First-principles data

1. Sn2MnSe3S3 (space group Cm, no. 8): r2SCAN+rVV10 lattice parameter along the a axis 13.60 angstrom, lattice parameter b 3.666 angstrom, lattice parameter c 8.762 angstrom, crystal density 4.945 g/cm³, average nearest-neighbor distance 2.519 angstrom, lattice angle β of the conventional cell 105.9 degrees
2. Ni2SiGe (space group Fm-3m, no. 225), at 4 GPa: DFT-r2SCAN lattice parameter along the a axis 5.695 angstrom, crystal density 7.844 g/cm³, average nearest-neighbor distance 2.466 angstrom, min. Si–1NN distance 2.466 angstrom, maximum first-shell bond length around silicon 2.466 angstrom, volumetric strain -2.203 %
3. BeO (space group P42/mnm, no. 136), +0.5% biaxial strain in the (001) plane: DFT-PBEsol lattice parameter along the a axis 4.637 angstrom, lattice parameter c 2.684 angstrom, crystal density 2.879 g/cm³, average nearest-neighbor distance 1.620 angstrom, min. Be–1NN distance 1.620 angstrom, maximum first-shell bond length around beryllium 1.678 angstrom [experiment: unstrained BeO (rutile, P42/mnm): density 2.69 g/cm³ (high-temperature form, above about 2050 C); unstrained BeO (β, P42/mnm): a = 4.75, c = 2.74 Å (high-temperature phase, prepared at 2100 C, X-ray diffraction)]
4. AgAlTe2 (space group I-42d, no. 122), at 1.5 GPa: DFT-HSE06 lattice parameter along the a axis 6.317 angstrom, lattice parameter c 11.97 angstrom, crystal density 5.423 g/cm³, average nearest-neighbor distance 2.650 angstrom, min. Al–1NN distance 2.608 angstrom, maximum first-shell bond length around aluminum 2.608 angstrom [experiment: AgAlTe2 (chalcopyrite, I-42d) at ambient pressure: a = 6.309, c = 11.85 Å (298 K)]
5. HfPt2SSe5 (space group Cm): HSE06+D3 lattice parameter along the a axis 18.48 angstrom, lattice parameter b 3.682 angstrom, lattice parameter c 5.943 angstrom, crystal density 8.179 g/cm³, average nearest-neighbor distance 2.491 angstrom, lattice angle β of the conventional cell 91.51 degrees
6. Fe3Ir (space group P4/mmm, no. 123), +1.2% biaxial strain in the (001) plane: DFT-PBEsol lattice parameter along the a axis 4.172 angstrom, lattice parameter c 2.845 angstrom, crystal density 12.06 g/cm³, average nearest-neighbor distance 2.525 angstrom, min. Fe–1NN distance 2.525 angstrom, maximum first-shell bond length around iron 2.525 angstrom
7. GeSbTe3 (space group R3m), +1.5% biaxial strain in the (0001) plane: r2SCAN+rVV10 lattice parameter along the a axis 4.158 angstrom, lattice parameter c 30.81 angstrom, crystal density 6.231 g/cm³, average nearest-neighbor distance 2.943 angstrom, min. Ge–1NN distance 2.816 angstrom, maximum first-shell bond length around germanium 3.135 angstrom
8. PbCu2TiS4 (space group I222, no. 23), at 3 GPa: DFT-r2SCAN lattice parameter along the a axis 6.018 angstrom, lattice parameter b 6.857 angstrom, lattice parameter c 7.635 angstrom, crystal density 5.380 g/cm³, average nearest-neighbor distance 2.315 angstrom, ⟨d_NN⟩ (Pb site, 8-fold coordination) 3.061 angstrom
9. Ba6GaBiSb (space group P-6): DFT-r2SCAN lattice parameter along the a axis 9.190 angstrom, lattice parameter c 5.281 angstrom, crystal density 5.263 g/cm³, average nearest-neighbor distance 3.599 angstrom
10. PF3 (space group Ama2, no. 40), at 2 GPa: HSE06+D3 lattice parameter along the a axis 7.532 angstrom, lattice parameter b 7.867 angstrom, lattice parameter c 4.095 angstrom, crystal density 2.408 g/cm³, average nearest-neighbor distance 1.576 angstrom, min. P–1NN distance 1.575 angstrom
11. Y2Ni8SiGe (space group Immm): DFT-r2SCAN lattice parameter along the a axis 5.019 angstrom, lattice parameter b 7.889 angstrom, lattice parameter c 8.200 angstrom, crystal density 7.652 g/cm³, average nearest-neighbor distance 2.435 angstrom
12. Ba2Nb5O9 (space group P4/mmm, no. 123): DFT-r2SCAN lattice parameter along the a axis 4.179 angstrom, lattice parameter c 12.24 angstrom, crystal density 6.857 g/cm³, average nearest-neighbor distance 2.163 angstrom, min. O–1NN distance 1.966 angstrom, maximum first-shell bond length around oxygen 2.162 angstrom [experiment: a = 4.171, c = 12.226 Å (diffraction)]
13. In4Al2P5As (space group P3m1, no. 156), -0.8% biaxial strain in the (0001) plane: DFT-HSE06 lattice parameter along the a axis 4.057 angstrom, lattice parameter c 20.19 angstrom, crystal density 4.287 g/cm³, average nearest-neighbor distance 2.467 angstrom, min. In–1NN distance 2.516 angstrom, maximum first-shell bond length around indium 2.561 angstrom
14. SnTa2TiO8 (space group P2/m, no. 10), at 7.5 GPa: DFT-r2SCAN lattice parameter along the a axis 4.743 angstrom, lattice parameter b 3.041 angstrom, lattice parameter c 9.435 angstrom, crystal density 8.012 g/cm³, average nearest-neighbor distance 1.985 angstrom, ⟨d_NN⟩ (Sn site, 6-fold coordination) 2.043 angstrom
15. C12H4I4O2S4 (space group P-1), at 1.5 GPa: r2SCAN+D3(BJ) lattice parameter along the a axis 6.707 angstrom, lattice parameter b 7.228 angstrom, lattice parameter c 9.560 angstrom, crystal density 3.366 g/cm³, average nearest-neighbor distance 1.424 angstrom, min. H–1NN distance 1.078 angstrom [experiment: C12H4I4O2S4 (P-1): a = 7.1, b = 7.729, c = 9.751 Å (single crystal, 300 K, synchrotron single-crystal X-ray diffraction, on the paper's own axes)]
16. NbCrMo2C2N2 (space group P-3m1, no. 164), +1.5% uniaxial strain along [11-20]: DFT-r2SCAN lattice parameter along the a axis 2.872 angstrom, lattice parameter c 22.35 angstrom, crystal density 8.015 g/cm³, average nearest-neighbor distance 2.137 angstrom, min. N–1NN distance 2.081 angstrom, maximum first-shell bond length around nitrogen 2.222 angstrom
17. YHCl2 (space group P63/mmc), +1% uniaxial strain along [1-100]: r2SCAN+D3(BJ) lattice parameter along the a axis 3.754 angstrom, lattice parameter c 12.96 angstrom, crystal density 3.396 g/cm³, average nearest-neighbor distance 2.464 angstrom, min. Y–1NN distance 2.155 angstrom, maximum first-shell bond length around yttrium 2.172 angstrom
18. Mg3Zn3S4Se2 (space group P3m1, no. 156), -1% uniaxial strain along [1-100]: DFT-HSE06 lattice parameter along the a axis 3.959 angstrom, lattice parameter c 19.58 angstrom, crystal density 3.445 g/cm³, average nearest-neighbor distance 2.402 angstrom, min. S–1NN distance 2.345 angstrom, maximum first-shell bond length around sulfur 2.457 angstrom
19. Mo2S3 (space group P21/m, no. 11): DFT-r2SCAN lattice parameter along the a axis 6.141 angstrom, lattice parameter b 3.205 angstrom, lattice parameter c 8.698 angstrom, crystal density 5.731 g/cm³, average nearest-neighbor distance 2.383 angstrom, lattice angle β of the conventional cell 102.8 degrees [experiment: density 5.806 g/cm³ (monoclinic, calculated from unit cell, X-ray)]
20. S (space group I4/mmm, no. 139), at 3 GPa: r2SCAN+D3(BJ) lattice parameter along the a axis 2.979 angstrom, lattice parameter c 9.083 angstrom, crystal density 2.641 g/cm³, average nearest-neighbor distance 1.873 angstrom, min. S–1NN distance 1.873 angstrom, maximum first-shell bond length around sulfur 1.873 angstrom [experiment: S (octahedral (orthorhombic), Fddd) at ambient pressure: density 2.07 g/cm³ (273 K)]
21. TiMo2Si3Ge3 (space group C2): DFT-r2SCAN lattice parameter along the a axis 4.786 angstrom, lattice parameter b 8.237 angstrom, lattice parameter c 6.563 angstrom, crystal density 6.956 g/cm³, average nearest-neighbor distance 2.564 angstrom, lattice angle β of the conventional cell 90.11 degrees
22. TiMoCo6 (space group P-6m2, no. 187), at 8 GPa: DFT-r2SCAN lattice parameter along the a axis 4.990 angstrom, lattice parameter c 4.019 angstrom, crystal density 9.532 g/cm³, average nearest-neighbor distance 2.421 angstrom, min. Ti–1NN distance 2.495 angstrom, maximum first-shell bond length around titanium 2.510 angstrom
23. stannite-type Cu2ZnGeSe4: DFT-r2SCAN lattice parameter along the a axis 5.580 angstrom, lattice parameter c 11.20 angstrom, crystal density 5.536 g/cm³, average nearest-neighbor distance 2.406 angstrom, min. Cu–1NN distance 2.393 angstrom, maximum first-shell bond length around copper 2.393 angstrom [experiment: a = 5.622, c = 11.06 Å (stannite, 300 K), density 5.52 g/cm³ (stannite, X-ray)]
24. Ni4Cu5Al3 (space group P3m1): DFT-r2SCAN lattice parameter along the a axis 4.025 angstrom, lattice parameter c 9.878 angstrom, crystal density 7.591 g/cm³, average nearest-neighbor distance 2.454 angstrom